compound, symmetry, case, functional, remark, highest zone-center phonon frequency [cm-1], experimental value
CuMgPd₂, No. 225, -, EAM (force field), without LO-TO splitting, 343, -
AuCa₃N, No. 221, +2.4% strain applied along the [001] axis, optB88-vdW, without LO-TO splitting, 353, -
Li2BaSrSb2, P-4m2, -, hybrid DFT (HSE06), without LO-TO splitting, 243, -
Ge₅SiW₃, No. 5, -, DFT (r2SCAN), without LO-TO splitting, 354, -
B19 MoRh, -, -, PET-OMAD-S (machine-learned potential), without LO-TO splitting, 212, -
CuNiRhZr, No. 47, +1.5% strain applied along the [001] axis, DFT (r2SCAN), without LO-TO splitting, 232, -
ordered Ga₀.₄Al₀.₆P, No. 119, -, GFN1-xTB (tight binding), without LO-TO splitting, 415, -
AlOPSe₃, No. 1, -, r²SCAN+D3(BJ), without LO-TO splitting, 965, -
Cd₂O₄Zr, No. 74, keeping the Mg₂ZrO₄ lattice, DFT-PBEsol, without LO-TO splitting, 779, -
Po₂SSeZn₄, No. 82, +2% strain applied along the [110] axis, PET-MAD-S 1.6 (machine-learned potential), without LO-TO splitting, 268, -
Nb₄Ni, No. 69, -, SevenNet-l3i5 (machine-learned potential), doubtful: it relaxed to a cell whose proportions differ from the given one's by over 8%; without LO-TO splitting, 182, -
Br₂Sr₂Te, No. 166, -, rVV10, without LO-TO splitting, 156, -
Mg₂N₂Ni, No. 12, "+3% (001) biaxial strain, out-of-plane dimension fixed", DFT (r2SCAN), without LO-TO splitting, 725, -
BaCN₂, No. 166, -, DFT-PBEsol, without LO-TO splitting, 2008, "BaCN2 (tetragonal, I4/mcm): highest zone-centre phonon = 1960 cm⁻¹ (powder, FT-IR)"
Ag₃Pt, No. 221, -, DFT-PBEsol, without LO-TO splitting, 188, -
AlBGa₂P₄, No. 111, keeping the Ga₂AlBAs₄ lattice, DFT (r2SCAN), without LO-TO splitting, 489, -
HgMg₆O₇, No. 139, -, SevenNet-0 (machine-learned potential), without LO-TO splitting, 597, -
MgCd2S2Te, P3m1, +3% biaxial strain in the (0001) plane, SevenNet-l3i5 (machine-learned potential), without LO-TO splitting, 274, -
BaLaPd2Sb2, P-3m1, -, HISS, without LO-TO splitting, 185, -
AlAs₃Ga₂, No. 157, -, DFT (r2SCAN), without LO-TO splitting, 358, -
BNbO₄, No. 216, -, hybrid DFT (HSE06), without LO-TO splitting, 1160, -
Be₂CdHgTe₄, No. 82, -, MACE-MPA-0+D3(BJ) (machine-learned potential), without LO-TO splitting, 480, -
Ni₃S, No. 63, -, DFT-PBEsol, without LO-TO splitting, 444, -
PbS₃Sn₂, No. 164, -, DFT-PBEsol, without LO-TO splitting, 233, -